HSE06 run on PVO4 (Cmcm) finished: atomic volume = 10 Å³/atom; vs experimental value: volume = 10.65 Å³/atom (diffraction)
r²SCAN run on Ni2Au3CuSn6 (P-31c) finished: electronic DOS in a window of about ±0.4 eV centered on the Fermi energy = 0.379 states/eV per atom, energy relative to the P-31m ordering with 67% unlike pairs = 0.834 meV/atom
MACE-MPA-0 (machine-learned potential) run on ordered BaAgBiSe1.5S1.5 (Pm) finished: atomic volume = 29 Å³/atom
r²SCAN run on ordered Cs0.6Na0.4Cl0.6I0.2Br0.2 (I-4m2), lattice parameters set to Cs3Ag2Cl3IBr values finished: hole effective mass (harmonic mean over directions) = 0.920 m₀
HSE06 run on ordered CrTa0.5Nb0.5C2 (Imma), Imma atomic arrangement with 62% mixed pairs (remark: not the ground state; doubtful: it includes the strain energy of another functional's geometry) finished: formation energy = -0.2 eV atom⁻¹
r²SCAN run on AgHg2InSe4 (P1) finished: formation energy = -0.4 eV atom⁻¹
PBEsol run on CsCuSe (Cmcm) finished: formation energy = -0.7 eV atom⁻¹
WC run on Ta2WO8 (Cm) (remark: doubtful: it includes the strain energy of another functional's geometry) finished: formation energy = -2.7 eV atom⁻¹